Calculated properties

Cs2In2(Te4O10)(TeO3)2 (#2), on the r2SCAN structure
functional: PBEsol-1/2
computed band gap: 4.20 eV

NaSb (#14), on the r2SCAN+rVV10 structure
functional: G0W0@HSE06
computed band gap: 1.19 eV
experiment: band gap 0.82 eV

BaAl4Se7 (#7)
functional: r2SCAN+D3
lattice constant a: 7.645 Å
lattice constant b: 6.520 Å
lattice constant c: 14.696 Å
cell angle β: 121.15 degrees

half-Heusler TiNiSb
functional: HSEsol
lattice constant a: 5.862 Å
experiment: a = 5.872 Å (diffraction)

fersmite (calcium metaniobate)
functional: r2SCAN+D3
remark: of the electrons alone, at long wavelengths
refractive index: 2.10
birefringence: 0.117
experiment: refractive index 2.07 (fersmite, at 589 nm, least principal value, natural mineral, about 6 wt% rare-earth oxides and 2 wt% TiO2)

germanium
functional: SCAN
elastic constant C33: 125 GPa
elastic constant C44: 66.8 GPa
elastic constant C66: 66.8 GPa
experiment: C44 67 GPa (single crystal, 293 K, ultrasonic)

tenorite (cupric oxide)
functional: r2SCANh
remark: it relaxed far from the starting structure
lattice constant a: 4.085 Å
lattice constant b: 4.065 Å
lattice constant c: 5.139 Å
cell angle β: 93.08 degrees
experiment: a = 4.65, c = 5.11 Å (on the paper's own axes)

La3Se4 (#220)
functional: optB88-vdW
volume: 26.9 Å³/atom
experiment: volume 26.45 Å³/atom (diffraction)

A-type cerium(III) oxide
functional: AM05
volume: 14.8 Å³/atom
experiment: Ce2O3 (P321): volume 15.80 Å³/atom (diffraction)

delafossite silver indium oxide (#166), on the r2SCAN structure
functional: G0W0@r2SCAN
computed band gap: 1.90 eV
experiment: band gap 2.0 eV

chalcopyrite silver gallium sulfide
functional: r2SCAN
static dielectric constant: 9.0
experiment: static permittivity 8.41 (average over crystal directions)

PtAs2 (Pa-3), on the r2SCAN structure
functional: HSE06
computed band gap: 0.60 eV
experiment: band gap 0.8 eV (polycrystal, thermal gap, approximate, sintered sample, from 700-1000 K data, resistivity vs temperature)

AlB2-type yttrium diboride (#191)
functional: MACE-MPA-0 (a learned potential that was trained on PBE), at its own relaxed structure and not DFT's
formation energy: -0.58 eV/atom

Nb3Ir (#223)
functional: PBE0
lattice constant a: 5.132 Å
experiment: a = 5.136 Å (Cr3Si type (A15))

chalcopyrite zinc silicon arsenide
functional: B3LYP
volume: 22.6 Å³/atom

alpha-manganese(III) oxide (#61)
functional: BEEF-vdW
spin moment of Mn: 3.29 μB
experiment: ordered moment 3.1 μB (for Mn, 2 K, neutron powder diffraction)

Mn5Si3-type pentatitanium trisilicide
functional: BLYP
formation energy: -0.60 eV/atom
experiment: formation enthalpy -577.8 kJ/mol (hexagonal)

LiGaO2 (Pna21), on the r2SCAN structure
functional: HSE06
computed band gap: 5.09 eV
experiment: band gap 5.6 eV (orthorhombic)

CsBi3Se5 (Pnma)
functional: PBEsol
computed band gap: 0.92 eV

Bi2Fe4O9 (Pbam)
functional: r2SCAN
lattice constant a: 8.012 Å
lattice constant b: 8.450 Å
lattice constant c: 6.006 Å
experiment: a = 7.975, b = 8.441, c = 6.004 Å (orthorhombic Pbam, 200 K, neutron powder diffraction, on the paper's own axes)

chernovite-(Y) (yttrium arsenate)
functional: BLYP
lattice constant a: 7.204 Å
lattice constant c: 6.405 Å
experiment: a = 7.046, c = 6.289 Å (single crystal, single-crystal X-ray diffraction)

RTA (rubidium titanyl arsenate)
functional: PBE0
remark: of the electrons alone, at long wavelengths
refractive index: 1.80
birefringence: 0.0741
experiment: refractive index 1.9643 (single crystal, at 486.13 nm, greatest principal value, 293 K), size of the birefringence 0.0782 (at 1064 nm)

magnesite (MgCO3) (R-3c)
functional: r2SCAN0
computed band gap: 8.51 eV

half-Heusler titanium nickel tin (#216)
functional: revPBE+D3
isotropic shear modulus: 76.8 GPa
isotropic Young's modulus: 195 GPa
isotropic Poisson's ratio: 0.268
elastic constant C11: 250 GPa
elastic constant C12: 84.7 GPa
elastic constant C13: 84.7 GPa
experiment: shear modulus 67.5 GPa (half-Heusler, isotropic polycrystal, printed as c44, RUS), Young's modulus 171.6 GPa (half-Heusler, polycrystal, RUS), Poisson's ratio 0.271 (half-Heusler, polycrystal, hot-pressed)